{"formula": "A-type O3Y2", "xc": "LC-ωPBE", "computed minimum direct band gap [eV]": 11.59, "observed": "O3Y2 (Ia-3): band gap 5.6 eV (approximate value)"}
{"formula": "GeIr", "sg": "R-3m, #166", "xc": "AM05", "formation energy [eV atom⁻¹]": -0.09, "observed": "GeIr (Pnma): formation enthalpy -66.2 kJ/mol (by direct synthesis calorimetry)"}
{"formula": "AuCsF6", "sg": "R-3m, #166", "case": "+1% biaxial strain in the (0001) plane", "xc": "r2SCAN", "computed band gap E_g [eV]": 2.93}
{"formula": "HgTa8", "sg": "I4/mmm, #139", "xc": "optPBE-vdW", "mean density of states in a window of roughly ±0.2 eV centred on E_F [states/eV per atom]": 0.865}
{"formula": "FeB-type SiTi", "case": "+1% biaxial strain in the (001) plane", "xc": "SevenNet-l3i5 (machine-learned potential)", "volume per atom [Å^3/atom]": 15.1}
{"formula": "GeMg2N4Sn", "sg": "Pmn21, #31", "xc": "PBEsol", "average electron effective mass [m_0]": 0.17}
{"formula": "K4Sb2Zn", "sg": "R-3m, #166", "case": "+1% biaxial strain in the (10-10) plane", "xc": "PET-OMAD-S+D3(BJ) (machine-learned potential)", "remark": "without LO-TO splitting", "highest phonon wavenumber at q = 0 (without LO–TO splitting) [cm⁻¹]": 291}
{"formula": "CdGeMn2", "sg": "I4mm, #107", "xc": "PBEsol", "formation energy [eV atom⁻¹]": 0.06}
{"formula": "Ge2Ta2WZr", "sg": "I4mm, #107", "xc": "r2SCAN", "volume per atom [Å^3/atom]": 17.5}
{"formula": "Al3Ir2PdZr3", "sg": "P-62m, #189", "xc": "PBEsol", "volume per atom [Å^3/atom]": 17.1}
{"formula": "CdPb2S3", "sg": "P-3m1, #164", "xc": "PBEsol", "remark": "doubtful", "average electron effective mass [m_0]": 0.26}
{"formula": "AlCo2IrPt2", "sg": "P4mm, #99", "case": "on the lattice of Co2Pt2NiAl", "xc": "optB86b-vdW", "magnetic moment per atom [μB per atom]": 0.55}